Computed values

fluorite-type cobalt disilicide was studied in r²SCAN (remark: without LO-TO splitting), where its highest zone-center phonon equals 351 cm-1.
orthorhombic rubidium manganese telluride Rb2MnTe2 in No. 72 was studied in PET-OMat-S (machine-learned potential), where its volume equals 41.0 Å³/atom. Experimentally, it has a volume of 39.08 Å³/atom (diffraction).
orthorhombic lutetium nickel germanide LuNiGe in No. 62 was studied in PBE, where its volume equals 16.9 Å³/atom.
LiMnSb2 in P4/nmm was studied in PBEsol, where its theoretical band gap equals 0.00 eV.
Sr3Mn2O8 in R-3m (on the lattice of Ba3Mn2O8) was studied in HSE06, where its largest spin moment on one atom equals 1.829 μB.
FeB-type titanium monosilicide (uniaxial [001] strain of +1.5%, laterally clamped) was studied in AM05, where its density of states within about 0.2 eV of the Fermi level equals 0.314 states/eV per atom, its energy relative to the unstrained cell equals 3.345 meV/atom and its uniaxial stress, positive in tension equals 4.684 GPa.
Within PBEsol, an ultrathin sheet of GeSe (germanium monoselenide) (uniaxially strained by +4.8% along a shortest lattice vector, transverse dimensions unchanged) is found to have an electron affinity of 3.77 eV.
Within r²SCAN, monoclinic lithium manganese gallium oxide Li2MnGaO4 in No. 5 is found to have a largest spin moment on one atom of 3.720 μB.
orthorhombic potassium tantalum niobium oxide K3TaNb2O9 in No. 65 (+1% axial strain in the [010] direction) was studied in PBEsol, where its lattice constant a equals 5.615 Å, its lattice constant b equals 17.09 Å, its lattice constant c equals 3.984 Å, its density equals 5.457 g/cm³, its mean distance to the nearest neighbour equals 2.158 Å and its shortest distance from Nb to its first shell of neighbours equals 1.992 Å.
Within PBEsol, CuCoPtNi in Pmmm (+0.75% biaxial strain in the (100) plane) (remark: doubtful: it includes the strain energy of another functional's geometry) is found to have an energy relative to the unstrained cell of -2.599 meV/atom.
Within r²SCAN, Bi2Mn4O11 in C2/m is found to have a magnetic moment of 0.00 μB/atom.
tetragonal scandium gallium nitride ScGaN2 in No. 123 was studied in PBE, where its bulk modulus equals 190 GPa.